When Cd3Pr (#166) (+1% biaxial strain in the (0001) plane) is calculated with DFT-PBE, the maximum local spin moment is 2.173 μ_B.
When Al3NAs2 (#119) is calculated with DFT-r2SCAN, the compression modulus is 101 GPa.
We ran DFT-PBE on HfGeSi2O8 (#156) (at 4.5 GPa) and found that its average volume per atom is 21 A^3/atom.
We ran PBE+D3 on InTe (P63/mmc) (-3.6% biaxial strain in the (0001) plane, other dimensions held) and found that its strain energy is 21.69 meV atom⁻¹ and its mean in-plane stress (negative in compression) is -2.813 GPa.
When CaZrPb2Si2 (#44) is calculated with DFT-PBEsol, the density of states within about 0.2 eV of the Fermi energy is 0.591 states/eV per atom.
When Ta2CrMoP4 (#6) is calculated with DFT-PBE (remark: doubtful), the mass density is 8.810 g cm⁻³, the avg. NN distance rNN is 2.440 Å, the lattice constant a is 5.729 Å, the unit-cell parameter b is 3.313 Å, the c is 6.294 Å and the β (conventional cell) is 90.21 deg.
When BiPd (#221) is calculated with DFT-PBEsol, the average volume per atom is 21 A^3/atom. As measured, BiPd (P63/mmc) has a volume of 22.04 Å³/atom (diffraction).
We ran DFT-PBEsol on CdCoO2 (Pmc21) (remark: doubtful) and found that its density of states within about 0.2 eV of the Fermi energy is 0.415 states/eV per atom.
We ran optB88-vdW on Ti2Nb2CN3 (#47) (+1% uniaxial strain along [010], other dimensions held) and found that its calculated Eg is 0.0 eV.
When Sr2HfSnO6 (#83) (+2% biaxial strain in the (001) plane) is calculated with MACE-MPA-0+D3(BJ) (machine-learned potential), the strain energy is 9.405 meV atom⁻¹ and the mean in-plane stress (negative in compression) is 5.390 GPa.
When HfGeSiO6 (P2) is calculated with DFT-PBE, the formation energy from the elements is -2.5 eV atom⁻¹.
When SnGa4Se7 (#7) (-1% uniaxial strain along [001]) is calculated with DFT-PBEsol, the CBM effective mass is 0.24 m0.
When MgAl2S2Se2 (#166) is calculated with MACE-MPA-0+D3(BJ) (machine-learned potential), the lowest Γ-point phonon frequency excluding acoustic modes (imaginary reported as negative) is 45.04 cm-1.
We ran DFT-PBE on YScGaN3 (#156) (-1.5% biaxial strain in the (0001) plane) and found that its CBM effective mass is 0.36 m0.
We ran PET-MAD-S 1.6 (machine-learned potential) on vanadium mononitride (#186) and found that its compression modulus is 226 GPa. When VN (Fm-3m) is measured, the bulk modulus is 267.7 GPa (film, from elastic constants measured by line-focus acoustic microscopy).
When B2NP (#156) (at 6 GPa) is calculated with PBE+D3(BJ), the density of states within about 0.4 eV of the Fermi energy is 0.226 states/eV per atom.
When CeRu4P12 (#204) is calculated with DFT-HSE06, the calculated minimum direct band gap is 1.480 eV. Measurements on it find a band gap of 0.09 eV (filled skutterudite, resistivity).
When AlCu (#221) (at 6 GPa) is calculated with EAM (force field), the average volume per atom is 11 A^3/atom. When AlCu (C2/m) at ambient pressure is measured, the volume is 14.03 Å³/atom (diffraction).
When WGeSi (#8) is calculated with DFT (LDA), the formation energy from the elements is -0.2 eV atom⁻¹.
When silicon dioxide (#46) is calculated with PBE+D3, the CBM effective mass is 0.60 m0. Experiment gives SiO2 (amorphous) an electron mass of 0.5 m_e (film, tunnelling effective mass, thermally grown thin oxide, Fowler-Nordheim tunnelling).
When Ag2CuAl9 (P4/mmm) (+2.4% biaxial strain in the (001) plane) is calculated with r²SCAN+D3(BJ), the density of states within about 0.4 eV of the Fermi energy is 0.341 states/eV per atom.
When Si4C (#8) (+1% biaxial strain in the (0001) plane) is calculated with DFT-r2SCAN, the lattice constant a is 6.178 Å, the unit-cell parameter b is 3.564 Å, the c is 14.84 Å, the mass density is 2.552 g cm⁻³, the avg. NN distance rNN is 2.100 Å and the smallest first-neighbour distance of carbon is 1.882 Å.
When wurtzite cadmium(II) telluride is calculated with PBE+D3 (remark: without LO-TO splitting), the highest-frequency Γ mode without LO–TO splitting is 147 cm-1. In experiments on CdTe (F-43m), the highest zone-centre phonon is 141 cm⁻¹ (Raman scattering).
When Sc5BN6 (#156) is calculated with DFT-PBE, the average volume per atom is 13 A^3/atom.
When rutile HfO2 (P42/mnm) (+1% uniaxial strain along [110]) is calculated with HSE06@PBE, the calculated Eg is 5.8 eV. As measured, HfO2 (phase not stated) has a band gap of 6.0 eV (gate dielectric).
We ran optB88-vdW on spinel CdGa2O4 (Fd-3m) and found that its average volume per atom is 12 A^3/atom.
We ran DFT-PBE on TiBiFe2O6 (R3) (-1.5% uniaxial strain along [11-20]) (remark: doubtful: the cells may differ in a second way, such as a distortion that only some of them made, so their differences needn't come from the stated change) and found that its average volume per atom is 12 A^3/atom.
When B2 nickel monosilicide (#221) is calculated with DFT-PBE (remark: without LO-TO splitting), the highest-frequency Γ mode without LO–TO splitting is 214 cm-1. In experiments on NiSi (Pnma), the highest zone-centre phonon is 398 cm⁻¹ (film, Raman scattering at room temperature).
We ran DFT-PBEsol on YCu (#221) and found that its calculated Eg is 0.0 eV. Experimentally, it has a band gap of 0 eV (B2 (CsCl type), a metal, no gap).
When CsNaHI (#99) is calculated with DFT-r2SCAN, the elastic tensor component C11 is 22.50 GPa, the elastic tensor component C12 is 6.35 GPa, the elastic tensor component C13 is 3.78 GPa, the elastic tensor component C33 is 28.20 GPa and the elastic tensor component C44 is -1.21 GPa.
We ran PET-OMat-S (machine-learned potential) on WNb2VO8 (#6) (remark: doubtful: it relaxed to a cell whose proportions differ from the given one's by over 8%) and found that its average volume per atom is 12 A^3/atom.
We ran PW91 on WC-type chromium monocarbide and found that its density of states within about 0.2 eV of the Fermi energy is 0.331 states/eV per atom and its Fermi-surface average of vF is 3.595 10⁵ m/s.